* Mg2SnO4 (space group No. 65): HSE06 computed energy gap 4.78 eV
* YZrONS (space group No. 164): HSE06 computed energy gap 2.33 eV
* LaBO3 (space group Cmcm): r2SCAN computed energy gap 4.80 eV
* Mn5Ti3Ge2O20 (space group No. 13): r2SCAN+U computed energy gap 1.75 eV
* ullmannite-type BiIrS: r2SCAN computed energy gap 0.96 eV
* KNaCaSiS4 (space group Cc): HSE06 computed energy gap 4.19 eV
* Sr6Sn2NF (space group No. 225): r2SCAN+rVV10 computed energy gap 0.17 eV
* K2PrSbS4 (space group P-1): HSE06 (remark: 4f levels left out) computed energy gap 2.04 eV
* GaN: GW (G0W0@r2SCAN) computed energy gap 3.50 eV [measured: band gap 3.4 eV (bulk)]
* K2HfTe2Br (space group No. 164): r2SCAN+rVV10 computed energy gap 0.00 eV
* LiCoO2 (space group No. 62): r2SCAN computed energy gap 1.46 eV
* VCu5AgBe3 (space group No. 99): r2SCAN computed energy gap 0.00 eV
* Nb2CN (space group No. 141): r2SCAN computed energy gap 0.00 eV
* SrLaGaSnO6 (space group No. 4): HSE06 computed energy gap 4.39 eV
* AlZrTe (space group No. 129): r2SCAN+rVV10 computed energy gap 0.00 eV
* Ba2YSb3Te8 (space group No. 11): HSE06 computed energy gap 1.08 eV
* LiTl2CrF6 (space group No. 166): HSE06 computed energy gap 5.13 eV
* Bi2O2(TeO3) (space group No. 64): HSE06 computed energy gap 2.96 eV [measured: Bi2O2(TeO3) (Aem2): band gap 3.21 eV]
* KNbSe2 (space group No. 11): HSE06 computed energy gap 0.00 eV
* LiTaW3Si8N16 (space group No. 160): HSE06 computed energy gap 2.40 eV
* Sn3GeTe4 (space group No. 160): HSE06 computed energy gap 0.33 eV
* zinc-blende SnSi: HSE06 computed energy gap 1.06 eV
* Ba2Pt2Ag (space group No. 71): r2SCAN computed energy gap 0.00 eV
* BiSbS3 (space group No. 62): r2SCAN+D4 computed energy gap 1.41 eV
* SnW2O8 (space group No. 13): r2SCAN computed energy gap 3.32 eV
* LiBe5NOF12 (space group Cm): HSE06+D3 computed energy gap 4.69 eV
* MgBeF4 (space group No. 63): HSE06 computed energy gap 9.77 eV
* Cd4BeTe5 (space group I-4m2): r2SCAN+rVV10 computed energy gap 1.44 eV
* HfZrO4 (space group No. 13): DD-r2SCANH with spin-orbit coupling computed energy gap 7.00 eV
* Y2ZrIr (space group Pnma): r2SCAN computed energy gap 0.00 eV
* BaTiTa3Nb4O14 (space group No. 26): r2SCAN computed energy gap 0.19 eV
* ScNb2CN2 (space group P-3m1): r2SCAN computed energy gap 0.00 eV